We ran HSEsol on orthorhombic In2AlSb3 in #36 and found that its calculated energy band gap is 0.80 eV. We ran PET-OMAD-S (machine-learned potential) on Cr4Ru in I4/m (+1% biaxial strain in the (001) plane) (remark: without LO-TO splitting) and found that its ω_max(Γ) is 294 cm^-1. When hexagonal LaPd2Ag3 in #191 is calculated with PBEsol, the ΔEf is -0.39 eV per atom. We ran MACE-MPA-0 (machine-learned potential) on orthorhombic strontium metaniobate in #55 and found that its elastic Debye temperature θD is 429.4 K. We ran PBEsol on CsRbPbBrI3 in Imm2 and found that its average volume per atom is 48.3 Å³/atom. We ran r2SCAN on orthorhombic TiMoPtNi in #47 and found that its theoretical density is 11.76 g/cm^3, its mean nearest-neighbor separation is 2.667 Å, its lattice parameter a is 3.679 Å, its b-axis lattice constant is 3.862 Å, its c lattice constant is 3.950 Å and its ⟨dNN⟩ (Ti site, 12-fold coordination) is 2.710 Å. We ran PET-OMAD-S+D3(BJ) (machine-learned potential) on rhombohedral ordered Mg0.5Hg0.5S in #166 (+1% biaxial strain in the (0001) plane, other dimensions held) and found that its energy relative to the unstrained structure is 1.238 meV/atom and its mean in-plane stress (negative in compression) is 0.843 GPa. We ran MACE-MPA-0 (machine-learned potential) on rhombohedral Nb3Mo3PtAl in #146 and found that its Hill-averaged shear modulus GH is 87.38 GPa, its E_VRH is 228.8 GPa, its elastic constant C11 is 315.2 GPa, its elastic constant C12 is 143.3 GPa, its elastic constant C13 is 150.6 GPa and its elastic constant C33 is 282.3 GPa. When rhombohedral HgGeO3 in #167 is calculated with r2SCAN, the orientationally averaged effective hole mass (harmonic average) is 1.984 m_0 and the maximum phonon frequency at Γ (simulation cell) is 719.0 cm^-1. We ran MN12-SX on SrN6 in Fddd (at 7.5 GPa) and found that its calculated energy band gap is 5.06 eV. We ran PBEsol on tetragonal YCu5Sb in #123 and found that its ΔEf is 0.17 eV per atom. When L12 TiCo3 in #221 (-1.5% biaxial strain in the (001) plane) is calculated with PBEsol (remark: doubtful: the cells may be in different spin or electronic states, so their differences needn't come from the stated change), the average volume per atom is 10.9 Å³/atom. As measured, unstrained TiCo3 (Pm-3m) has a volume of 11.38 Å³/atom (diffraction). We ran PBEsol on Li5InF8 in I-4m2 and found that its calculated smallest direct gap is 5.392 eV. We ran QSGW on trigonal KGeP in #156 and found that its calculated energy band gap is 1.85 eV. When tetragonal Rb5AuI4 in #139 (+1.5% biaxial strain in the (001) plane) is calculated with optPBE-vdW, the calculated smallest direct gap is 3.077 eV. We ran r2SCAN on Mg2HfZr3In6 in I4mm (at 4.5 GPa) and found that its average volume per atom is 20.9 Å³/atom. We ran r2SCAN on orthorhombic Ba2Zn4Al2SiGe in #38 and found that its frequency of the lowest Γ-point optical mode (negative values denote imaginary frequencies) is 56.16 cm^-1. We ran PET-MAD-S 1.6 (machine-learned potential) on rhombohedral BaAgBr6 in #166 and found that its ΔEf is -1.10 eV per atom. When rhombohedral Cu2PbGeCl6 in #148 is calculated with PBEsol, the electron effective mass is 0.51 m_0. We ran CAM-B3LYP+SOC on trigonal Ga2B4As3Sb3 in #156 and found that its calculated smallest direct gap is 3.454 eV. We ran rVV10 on monoclinic Hf3S4Te2 in #12 and found that its D(E) averaged from about 0.2 eV below to about 0.2 eV above EF is 0.155 states/eV per atom, its Hill-averaged shear modulus GH is 19.33 GPa, its E_VRH is 47.38 GPa and its νH is 0.226. We ran r2SCAN+D4 on tetragonal KO8 in #107 and found that its average volume per atom is 14.9 Å³/atom. We ran LDA on 1T-HfSe2 in P-3m1 (-1.6% uniaxial strain along [11-20]) and found that its energy relative to the unstrained structure is 2.468 meV/atom and its axial stress under uniaxial loading (tensile positive) is -1.820 GPa. When cubic HfTa3CN3 in #221 (on the lattice of HfZr3CN3) is calculated with LDA, the D(E) averaged from about 0.2 eV below to about 0.2 eV above EF is 0.435 states/eV per atom.